First-principles data

Zn3S2Se (space group P3m1), -4.5% biaxial strain in the (0001) plane / PBEsol / strain component in the direction normal to (0001): 3.050 %
PbSn$_{2}$SSe$_{2}$ (space group P$\bar{3}$m1), (11$\bar{2}$0) biaxial strain, ε = -1.2% / PBEsol / computed E$_{gap}$: 0.0 eV
ordered Zr$_{0.75}$Ti$_{0.25}$N (space group R$\bar{3}$m) / PET-OMat-S (machine-learned potential) / average volume per atom: 12 A^3/atom
ordered Ge$_{0.125}$Si$_{0.875}$ (space group R3), [1$\bar{1}$00]–[0001] shear strain: +1.12% / PET-MAD-S 1.6 (machine-learned potential) / strain-induced change in total energy: 0.451 meV/atom / shear stress τ: 0.695 GPa
SnGeSi$_{2}$O$_{8}$ (space group Pm), (001) biaxial strain, ε = -2% / r²SCAN / computed minimum direct band gap: 3.314 eV
lithium gallium disulfide (LiGaS$_{2}$) (space group P$\bar{3}$m1), (0001) biaxial strain, ε = -1.5% / PBEsol / average volume per atom: 16 A^3/atom; vs measured: unstrained LiGaS2 (Pna21): volume = 20.01 Å³/atom (diffraction)
YAl$_{2}$Si$_{2}$ (space group P$\bar{3}$m1), uniaxially strained by +2.4% along [1$\bar{1}$00] / PET-OMat-S (machine-learned potential) / strain-induced change in total energy: 3.306 meV/atom / uniaxial stress (tension positive): 2.182 GPa
CrTi$_{3}$ZrN$_{5}$ (space group I4mm) / r²SCAN / magnetic moment: 0.2 μB/atom